cubic BaZrO<sub>3</sub> [Pm-3m] / r²SCAN (remark: without LO-TO splitting) / top optical phonon: 496 cm⁻¹ [experiment: highest zone-centre phonon = 516 cm⁻¹ (cubic perovskite, single crystal, infrared reflectivity with Kramers-Kronig analysis)]